First-principles data

crystal; space group; case; method; remark; result; experiment
Cs3Cu2I5; Pnma; r2SCAN+rVV10 optimized structure; r2SCAN0; -; calculated E_g 4.87 eV; band gap 3.8 eV (single crystal)
B1 KH; -; -; DFT (PBEsol); -; calculated E_g 3.25 eV; -
URu2Si2; I4/mmm; -; optB86b-vdW; in its own antiferromagnetic order; net spin moment 0.00 μB per atom; -
Mn3B4; Immm; -; vdW-DF3-opt2; -; "unit-cell parameter a 2.941 Å; b-axis lattice constant 2.963 Å; c-axis lattice parameter 12.596 Å"; a = 2.96, b = 3.032, c = 12.86 Å (diffraction, on the paper's own axes)
Sr2CuO2Cl2; I4/mmm; -; r2SCAN meta-GGA; -; mean atomic volume 17.7 A^3/atom; volume 17.63 Å³/atom (diffraction)
inverse spinel NiFe2O4; Imma; -; optB86b-vdW; in the model cell's axes, which needn't be the real crystal's; "elastic tensor component C11 265 GPa; elastic tensor component C12 127 GPa; elastic tensor component C13 139 GPa; elastic tensor component C33 250 GPa; elastic tensor component C44 64.0 GPa; elastic tensor component C66 51.4 GPa"; -
delafossite CoPdO2; R-3m; -; PBE+U; -; "elastic tensor component C33 544 GPa; elastic tensor component C44 59.6 GPa; elastic tensor component C66 98.0 GPa"; -
trippkeite (CuAs2O4); -; -; r2SCAN+U; the highest polar mode's; zone-center TO phonon frequency 751 cm⁻¹; -
beta-Ag2MoO4; -; -; HSE06+D3; "D3 may have made this false; of the electrons alone, at long wavelengths"; "refractive index n 2.06; birefringence δ 0.000"; -
CrF3; R-3c; -; r2SCAN meta-GGA; -; mean atomic volume 11.8 A^3/atom; -
Ca2N; R-3m; -; revTPSS; -; "unit-cell parameter a 3.599 Å; c-axis lattice parameter 19.195 Å"; a = 3.627, c = 18.972 Å (298 K, diffraction)
Ni2P; P-62m; -; OFR2; -; Ni spin moment 0.00 μB; -